{"formula": "Pd₂CuAl₄ intermetallic", "sg": "No. 123", "xc": "WC", "electronic density of states near the Fermi level (within about 0.2 eV) [states/eV per atom]": 0.279}
{"formula": "Bi₄CdGe₂Zn", "sg": "No. 82", "case": "-4.5% (001) biaxial strain", "xc": "HSE06", "electronic density of states near the Fermi level (within about 0.2 eV) [states/eV per atom]": 0.047, "strain energy Es [meV per atom]": 25.04, "average in-plane stress (σxx + σyy)/2 (tensile > 0) [GPa]": -2.813}
{"formula": "CdPd₂Cu intermetallic", "sg": "No. 225", "case": "keeping the ZnPd₂Cu lattice", "xc": "r2SCAN", "electronic density of states near the Fermi level (within about 0.2 eV) [states/eV per atom]": 0.186, "Fermi-surface average of vF [10⁵ m/s]": 9.641}
{"formula": "γ′-Co₄N", "case": "-3% (111) biaxial strain", "xc": "PBEsol", "electronic density of states near the Fermi level (within about 0.2 eV) [states/eV per atom]": 1.286, "spin polarisation of the electronic states near the Fermi level [%]": -71.14, "maximum site-projected spin moment [Bohr magnetons]": 1.916, "strain energy Es [meV per atom]": 21.05, "average in-plane stress (σxx + σyy)/2 (tensile > 0) [GPa]": -11.68, "lab value": "Co4N (Pm-3m): ordered moment 1.48 μB (film, for Co, 300 K, XMCD)"}
{"formula": "NiAs-type CuSn", "case": "+2% (0001) biaxial strain", "xc": "HSE06", "electronic density of states near the Fermi level (within about 0.2 eV) [states/eV per atom]": 0.270, "Fermi-surface average of vF [10⁵ m/s]": 13.36, "average in-plane stress (σxx + σyy)/2 (tensile > 0) [GPa]": 3.386}
{"formula": "Cl₅ORb₂W", "sg": "No. 107", "case": "under uniaxial strain of -0.75% in the [001] direction", "xc": "BLYP", "electronic density of states near the Fermi level (within about 0.2 eV) [states/eV per atom]": 0.452}
{"formula": "vanadium gallium carbide (V₂GaC)", "sg": "No. 194", "case": "under uniaxial strain of +1.2% in the [112̄0] direction", "xc": "r2SCAN", "electronic density of states near the Fermi level (within about 0.2 eV) [states/eV per atom]": 0.564, "strain energy Es [meV per atom]": 1.526, "σ (uniaxial, tension positive) [GPa]": 3.468}
{"formula": "La₄Sc intermetallic", "sg": "No. 166", "case": "P = 0.5 GPa", "xc": "HSE06", "electronic density of states near the Fermi level (within about 0.2 eV) [states/eV per atom]": 1.118}
{"formula": "AlAs₂Ga₂InN₂", "sg": "No. 6", "case": "+4.5% (001) biaxial strain", "xc": "PBEsol+D3(BJ)", "electronic density of states near the Fermi level (within about 0.2 eV) [states/eV per atom]": 0.025}
{"formula": "TiRuNiAl intermetallic", "sg": "No. 99", "case": "keeping the TiRuRhAl lattice", "xc": "HSE06", "electronic density of states near the Fermi level (within about 0.2 eV) [states/eV per atom]": 0.301, "Fermi-surface average of vF [10⁵ m/s]": 5.998}
{"formula": "lanthanum manganese silicide (LaMnSi₃)", "sg": "No. 107", "xc": "PBEsol", "electronic density of states near the Fermi level (within about 0.2 eV) [states/eV per atom]": 0.593, "Hill-averaged shear modulus GH [GPa]": 61.82, "VRH-averaged elastic modulus E [GPa]": 157.0, "C11 [GPa]": 189.8, "C12 [GPa]": 67.42, "C13 [GPa]": 81.44}
{"formula": "TiCo₇ intermetallic", "sg": "No. 225", "case": "keeping the TiRh₇ lattice", "xc": "r2SCAN+rVV10", "remark": "doubtful", "electronic density of states near the Fermi level (within about 0.2 eV) [states/eV per atom]": 0.537, "spin polarisation of the electronic states near the Fermi level [%]": -22.87, "maximum site-projected spin moment [Bohr magnetons]": 2.014}
{"formula": "TaPt₂ intermetallic", "sg": "No. 71", "case": "+3.6% [100]/[010] shear strain", "xc": "r2SCAN", "electronic density of states near the Fermi level (within about 0.2 eV) [states/eV per atom]": 0.499, "Fermi-surface average of vF [10⁵ m/s]": 6.321, "strain energy Es [meV per atom]": 9.862, "stress in shear [GPa]": 5.567}
{"formula": "V₂Co₃Al intermetallic", "sg": "No. 123", "xc": "r2SCAN", "electronic density of states near the Fermi level (within about 0.2 eV) [states/eV per atom]": 0.477, "spin polarisation of the electronic states near the Fermi level [%]": 86.55, "maximum site-projected spin moment [Bohr magnetons]": 1.535}
{"formula": "Nb2TaMo", "sg": "C2/m", "xc": "LDA", "electronic density of states near the Fermi level (within about 0.2 eV) [states/eV per atom]": 1.071, "Fermi-surface average of vF [10⁵ m/s]": 5.616}
{"formula": "PdNi₂Ga intermetallic", "sg": "No. 123", "case": "-1.6% (110) biaxial strain", "xc": "MS-PBEl", "electronic density of states near the Fermi level (within about 0.2 eV) [states/eV per atom]": 0.514, "Fermi-surface average of vF [10⁵ m/s]": 3.355, "spin polarisation of the electronic states near the Fermi level [%]": -58.42, "maximum site-projected spin moment [Bohr magnetons]": 0.484, "strain energy Es [meV per atom]": 7.121, "average in-plane stress (σxx + σyy)/2 (tensile > 0) [GPa]": -5.571}
{"formula": "MoS2", "sg": "R-3m", "xc": "rVV10", "electronic density of states near the Fermi level (within about 0.2 eV) [states/eV per atom]": 0.465, "Fermi-surface average of vF [10⁵ m/s]": 3.604}
{"formula": "In3Ga2N4As", "sg": "R3m", "case": "+0.75% uniaxial strain along [0001]", "xc": "HSE06", "electronic density of states near the Fermi level (within about 0.2 eV) [states/eV per atom]": 0.051, "strain energy Es [meV per atom]": 0.497, "σ (uniaxial, tension positive) [GPa]": 1.486}
{"formula": "palladium silicide (Pd₂Si)", "sg": "No. 71", "xc": "r2SCAN+D3(BJ)", "electronic density of states near the Fermi level (within about 0.2 eV) [states/eV per atom]": 0.302, "Fermi-surface average of vF [10⁵ m/s]": 9.088, "ħω_p (directional average) [eV]": 7.385, "ωp (basal plane) [eV]": 7.897, "free-carrier plasma energy in the c direction [eV]": 6.235, "directionally averaged resistivity–mean free path product [10⁻¹⁶ Ω m²]": 8.881, "lab value": "Pd2Si (P-62m): plasma energy 2.8 eV (Drude fit to optical constants)"}
{"formula": "TaNbWMo intermetallic", "sg": "No. 99", "xc": "OFR2", "electronic density of states near the Fermi level (within about 0.2 eV) [states/eV per atom]": 0.628, "Fermi-surface average of vF [10⁵ m/s]": 6.960}
{"formula": "rock-salt InTe", "case": "under biaxial strain of +2.4% in the (111) plane, other dimensions fixed", "xc": "TM", "electronic density of states near the Fermi level (within about 0.2 eV) [states/eV per atom]": 0.506, "Fermi-surface average of vF [10⁵ m/s]": 9.078, "strain energy Es [meV per atom]": 10.09, "average in-plane stress (σxx + σyy)/2 (tensile > 0) [GPa]": 2.182}
{"formula": "GeSe2", "sg": "P63mc", "case": "-4.5% biaxial strain in the (0001) plane", "xc": "LDA", "electronic density of states near the Fermi level (within about 0.2 eV) [states/eV per atom]": 0.322, "strain energy Es [meV per atom]": 32.60, "average in-plane stress (σxx + σyy)/2 (tensile > 0) [GPa]": -6.199}
{"formula": "ZrSnSe3Te", "sg": "P3m1", "xc": "LDA (VWN)", "electronic density of states near the Fermi level (within about 0.2 eV) [states/eV per atom]": 0.233}
{"formula": "TeN2", "sg": "Fd-3m", "xc": "MS2", "electronic density of states near the Fermi level (within about 0.2 eV) [states/eV per atom]": 0.412}